{"compound": "Ta3Nb3C4N2", "space_group": "Pm", "method": "r2SCAN", "density of states within about 0.4 eV of the Fermi level [states/eV per atom]": 0.398}
{"compound": "SmPtSi3", "space_group": "I4mm, tetragonal", "system": "biaxial ε∥ = -1.5%, (001) plane", "method": "PBE", "density of states within about 0.2 eV of the Fermi level [states/eV per atom]": 1.719, "spin polarisation near the Fermi level [%]": 84.31, "largest spin moment on one atom [μB]": 5.389, "energy relative to the unstrained cell [meV/atom]": 4.203, "mean in-plane stress, positive in tension [GPa]": -2.528}
{"compound": "rocksalt scandium monophosphide", "method": "PET-OMAD-S (machine-learned potential)", "energy of formation [eV per atom]": -1.55, "measured": "formation enthalpy = -343 kJ/mol, or -1.78 eV/atom (298 K, Knudsen effusion at 1767-2209 K)"}
{"compound": "LaMnSi2", "space_group": "Cmcm, orthorhombic", "system": "biaxial ε∥ = -1%, (010) plane", "method": "PBEsol", "volume [Å³ per atom]": 17.7, "measured": "unstrained LaMnSi2 (Cmcm): volume = 18.86 Å³/atom (293 K, diffraction)"}
{"compound": "Sn2GePb", "space_group": "Pmm2, orthorhombic", "system": "+2.4% shear deformation between [010] and [001]", "method": "PBE+D3(BJ)", "density of states within about 0.2 eV of the Fermi level [states/eV per atom]": 0.137}
{"compound": "zinc silicon nitride (ZnSiN2)", "space_group": "R3m, rhombohedral", "method": "PBE", "lowest optical phonon at the zone centre (negative if imaginary) [cm⁻¹]": 172.9}
{"compound": "Hf3WTi2N6", "space_group": "C2/m", "method": "PET-OMAD-S (machine-learned potential)", "remark": "without LO-TO splitting", "top optical phonon [cm⁻¹]": 617}
{"compound": "Sn2GeSiO8", "space_group": "P2/m, monoclinic", "method": "MACE-MPA-0 (machine-learned potential)", "volume [Å³ per atom]": 10.7}
{"compound": "PbFCl-type samarium oxide chloride", "system": "biaxial ε∥ = +1.6%, (110) plane", "method": "PBEsol", "net moment [μB per atom]": 1.67}
{"compound": "stishovite (silicon(IV) oxide)", "method": "LDA", "remark": "without LO-TO splitting", "top optical phonon [cm⁻¹]": 944, "measured": "highest zone-centre phonon = 966.2 cm⁻¹ (Raman)"}
{"compound": "tetragonal scheelite NaO4I", "system": "biaxial ε∥ = +1.5%, (001) plane", "method": "PET-OMAD-S+D3(BJ) (machine-learned potential)", "energy relative to the unstrained cell [meV/atom]": 1.314, "mean in-plane stress, positive in tension [GPa]": 0.983}
{"compound": "zirconium trisulphide (ZrS3)", "space_group": "P21/m, monoclinic", "system": "biaxial ε∥ = -1%, (001) plane", "method": "MACE-MPA-0+D3(BJ) (machine-learned potential)", "remark": "without LO-TO splitting", "top optical phonon [cm⁻¹]": 490, "measured": "unstrained ZrS3 (P21/m): highest zone-centre phonon = 529 cm⁻¹ (298 K, Ag mode, Raman)"}
{"compound": "CsOs2O6", "space_group": "Fd-3m, cubic", "method": "PBEsol", "volume [Å³ per atom]": 14.5}
{"compound": "W2MoO9", "space_group": "Cmmm", "system": "-0.8% biaxial strain in the (100) plane", "method": "PBE", "lattice constant a [Å]": 7.478, "lattice constant b [Å]": 12.79, "lattice constant c [Å]": 3.799, "density [g/cm³]": 5.555, "mean distance to the nearest neighbour [Å]": 1.905, "shortest distance from W to its first shell of neighbours [Å]": 1.899}
{"compound": "Sc3CoC4", "space_group": "Immm, orthorhombic", "system": "under uniaxial strain of -2% in the [100] direction", "method": "r2SCAN", "lattice constant a [Å]": 3.372, "lattice constant b [Å]": 4.346, "lattice constant c [Å]": 11.99, "density [g/cm³]": 4.570, "mean distance to the nearest neighbour [Å]": 1.867, "shortest distance from Sc to its first shell of neighbours [Å]": 2.352, "measured": "Sc3CoC4 (high-temperature orthorhombic, Immm): a = 3.395, b = 4.375, c = 11.997 Å (single crystal, 300 K, single-crystal X-ray diffraction, on the paper's own axes)"}
{"compound": "B2NP", "space_group": "R3m", "system": "+1% biaxial strain in the (0001) plane", "method": "PBE", "calculated smallest direct gap [eV]": 1.454}
{"compound": "Mg2HgZnS4", "space_group": "Cm, monoclinic", "system": "using the Mg2HgZnSe4 cell parameters", "method": "TASK", "calculated band gap [eV]": 2.47}
{"compound": "GeSi7", "space_group": "P-43m, cubic", "system": "under uniaxial strain of -1% in the [111] direction", "method": "HSE06@PBE", "calculated band gap [eV]": 0.88}
{"compound": "BaAg2S2", "space_group": "P-3m1, trigonal", "system": "biaxial ε∥ = -3%, (10-10) plane", "method": "PBE", "calculated smallest direct gap [eV]": 0.985}
{"compound": "Sr2TiMnO6", "space_group": "P4/mmm, tetragonal", "system": "under uniaxial strain of +2% in the [100] direction", "method": "HSE03", "remark": "not the ground state", "largest spin moment on one atom [μB]": 2.785}
{"compound": "GdAuSb2", "space_group": "P4/nmm, tetragonal", "method": "MACE-MPA-0 (machine-learned potential)", "bulk modulus [GPa]": 71}
{"compound": "columbite-type tin(IV) oxide", "method": "HSE06", "calculated smallest direct gap [eV]": 3.066, "measured": "SnO2 (Pbcn): band gap = 3.74 eV (film, optical transmission)"}
{"compound": "CsRbFe4As4", "space_group": "C2/m, monoclinic", "system": "spin polarization neglected", "method": "PBEsol", "lattice constant a [Å]": 15.16, "lattice constant b [Å]": 3.732, "lattice constant c [Å]": 7.459, "density [g/cm³]": 6.019, "mean distance to the nearest neighbour [Å]": 2.539}
{"compound": "Be4PdZn", "space_group": "F-43m, cubic", "method": "PBE", "density [g/cm³]": 5.831, "mean distance to the nearest neighbour [Å]": 2.306, "lattice constant a [Å]": 6.186, "mean distance from the Pd site to its 16 nearest neighbours [Å]": 2.592}
{"compound": "HfZrGe2O8", "space_group": "I-4, tetragonal", "method": "LAK", "calculated smallest direct gap [eV]": 4.883}
{"compound": "Ni3AuCu2Sn2", "space_group": "Pm, monoclinic", "system": "biaxial ε∥ = +2.4%, (001) plane", "method": "revPBE", "calculated band gap [eV]": 0.00}
{"compound": "vanadium(II) iodide (VI2)", "space_group": "P-3m1, trigonal", "method": "r2SCANh", "largest spin moment on one atom [μB]": 2.684}
{"compound": "3R-moly disulfide", "system": "biaxial ε∥ = +0.75%, (0001) plane", "method": "PBE0@PBE", "calculated smallest direct gap [eV]": 2.829}
{"compound": "Hf2Zr2TiS10", "space_group": "R-3m, rhombohedral", "method": "r2SCAN+rVV10", "density of states within about 0.4 eV of the Fermi level [states/eV per atom]": 0.220}
{"compound": "Gd10RuAl3", "space_group": "P63/mmc, hexagonal", "method": "PBE+U", "lattice constant a [Å]": 9.688, "lattice constant c [Å]": 9.727, "measured": "a = 9.59, c = 9.65 Å (X-ray diffraction)"}
{"compound": "tetragonal Ruddlesden-Popper Sr3Hf2O7", "space_group": "I4/mmm, tetragonal", "system": "at a pressure of 6 GPa", "method": "SCAN", "volume [Å³ per atom]": 14.0}
{"compound": "rocksalt titanium(IV) carbide", "system": "at a pressure of 5 GPa", "method": "PBEsol", "lattice constant a [Å]": 4.267, "density [g/cm³]": 5.120, "mean distance to the nearest neighbour [Å]": 2.133, "shortest distance from C to its first shell of neighbours [Å]": 2.133, "longest distance from C to its first shell of neighbours [Å]": 2.133, "change in volume [%]": -1.787, "measured": "TiC (Fm-3m) at ambient pressure: a = 4.327 Å; TiC (cubic, Fm-3m) at ambient pressure: density = 4.93 g/cm³ (293 K)"}